Computed values

Crystal	Symmetry	System	Method	Calculated band gap [eV]	experimental value
MnTiF₆	Fm3̄m	-1% biaxial strain in the (111) plane	DD-r2SCANH	5.71	-
Al4B3P7	Imm2	on the lattice of Al4B3As7	SCAN	1.38	-
Ge₃Ga₂Te₆	R3̄m	-	rev-vdW-DF2	0.00	-
Y₂MnS₄	Cmc2₁	no spin	DFT-HSE06	0.00	-
HfTiV₂Si₄	Pmmm	-	DFT-HSE06	0.00	-
In₄N₃P	Cc	-	DFT-HSE06	0.00	-
MgSc₂SiO₆	R3̄	-	GW (G₀W₀@r2SCAN)	7.23	-
Zr₃C₂	P4/mbm	on the lattice of Zr3B2	DFT-HSE06	0.00	-
Zr₅Bi₄	P6₃/mcm	-	DFT-PBEsol	0.00	-
InB3N4	Imm2	-	r2SCAN+D3(BJ)	0.26	-
RbPrSe₂	R3̄m	at 2 GPa	DFT-r2SCAN	0.00	-
Cs4Au2AsP	Amm2	-	DD-RSH-CAM	1.73	-
PbZnSe₂	I4̄2d	-	PBE0	2.13	-
C₂₂F₁₄	P2₁/c	-2% biaxial strain in the (010) plane	HSE12	1.38	C22F14 (P21/c): optical gap = 1.78 eV (film, spectroscopic ellipsometry)
GeBi₂Se₂Te₂	R3̄m	at 6 GPa	DFT-HSE06	0.00	-
C₅H₄N₂O₃Te₂	P1̄	-	DFT (LDA)	1.58	-
TiO2(B)	C2/m	+4.5% shear strain between [001] and [010]	GFN1-xTB (tight binding)	2.06	TiO2 (TiO2 (B), C2/m): band gap = 3.0 eV (n-type)
Y₆In₂CN	P4/mmm	-	OFR2	0.00	-
HfAu8	I4/mmm	-	TM	0.00	-
C8H18N2O4	C2/m	at 3 GPa	GLLB-SC	7.60	-
Al₂NAs	Pmma	-	HSE06+D3	0.70	-
SrPdBr₆	R3̄	+1% uniaxial strain along [1-100]	DFT-HSE06	1.86	-
FeCo8	I4/mmm	-	DFT-HSE06	0.00	-
Ca₂MgSbBi	Cmc2₁	-	GAM	0.00	-
monoclinic AlNbO4	C2/m	+0.75% uniaxial strain along [010]	evGW0@PBEsol	6.17	-
InAl₄N₂P₃	R3m	-1% biaxial strain in the (0001) plane	B1WC	0.61	-
Ba₂Cu₄Sn₃Bi	P4̄m2	-	BLYP	0.00	-
CoAgBi6	R-3	on the lattice of CoAgSn6	DFT-PBEsol	0.00	-
Zr4PSe5	C2/m	+0.8% biaxial strain in the (001) plane	DFT-HSE06	0.00	-
HfGe₃	Cmcm	-	optB88-vdW	0.00	-
IrGe₄	P3₁21	-1% uniaxial strain along [11-20]	vdW-DF-cx	0.00	-
AlB2-type HfB₂	P6/mmm	+3% uniaxial strain along [0001]	TPSS	0.00	unstrained HfB2 (P6/mmm): band gap = 0 eV (a metal, no gap)